{"formula": "CaBi₂", "sg": "Cmcm", "xc": "r²SCAN+D4", "enthalpy of formation [eV/atom]": -0.64}
{"formula": "K₂Mo₃O₁₀", "sg": "C2/c", "xc": "r²SCAN+rVV10", "enthalpy of formation [eV/atom]": -2.22}
{"formula": "TeCl₄", "sg": "C2/c", "experiment": "formation enthalpy -323.8 kJ/mol (298.15 K)", "xc": "PET-OMat (a learned potential that was trained on PBE), at its own relaxed structure and not DFT's", "enthalpy of formation [eV/atom]": -0.61}
{"formula": "full-Heusler Co₂TiSn", "experiment": "formation enthalpy -0.398 eV/atom (powder, 298 K, high-temperature direct synthesis calorimetry)", "xc": "PBE0", "enthalpy of formation [eV/atom]": -0.45}
{"formula": "anti-CdI2-type Ta₂C", "experiment": "formation enthalpy -210 kJ/mol (298.15 K)", "xc": "r²SCAN+D3", "enthalpy of formation [eV/atom]": -0.71}
{"formula": "Cs₂AgBiBr₆", "sg": "Fm3̄m", "xc": "optB86b-vdW", "enthalpy of formation [eV/atom]": -1.16}
{"formula": "Ba₃NiTa₂O₉", "sg": "P3̄m1", "xc": "r²SCAN+D3", "enthalpy of formation [eV/atom]": -3.09}
{"formula": "K₂Au₂SnS₄", "sg": "P1̄", "xc": "r²SCAN, corrected for spin-orbit coupling", "enthalpy of formation [eV/atom]": -0.79}